Task: estimate the HSE result for MoRu in Pmma.
Answer: density of states within about 0.2 eV of the Fermi level 0.851 states/eV per atom and mean Fermi velocity 4.273 10⁵ m/s

Q: What does PET-MAD-S 1.6 (machine-learned potential) give for α-AgAlO2 (-1.5% (10-10) biaxial strain)?
A: The volume is 10.8 Å³/atom.
When unstrained AgAlO2 (P63/mmc) is measured, the volume is 11.09 Å³/atom (diffraction).

Task: estimate the r²SCAN result for ScGa4AlN6 in P3m1, #156.
Answer: static permittivity 10.3

Q: What does HISS give for AgAu5In2 in I4/mmm, #139 (remark: doubtful: it relaxed to a cell whose proportions differ from the given one's by over 8%)?
A: The calculated band gap is 0.00 eV.

Task: estimate the HSE result for Pd4Ga in Cmmm, #65.
Answer: volume 15.9 Å³/atom

Task: estimate the PET-OMat-S (machine-learned potential) result for Y3Hg2Ga in P4/mmm, #123.
Answer: shear modulus (Hill average) 27.62 GPa, Young's modulus (Hill average) 72.25 GPa, elastic constant C11 84.32 GPa, elastic constant C12 49.76 GPa, elastic constant C13 53.65 GPa and elastic constant C33 81.67 GPa

Q: What does r2SCAN+D3(BJ) give for AlGaSeS in Pm?
A: The energy of formation is -0.86 eV/atom.

Q: What does HSE12s give for Ru2CuAl3 in Cmmm, #65 (remark: without LO-TO splitting)?
A: The top optical phonon is 393 cm-1.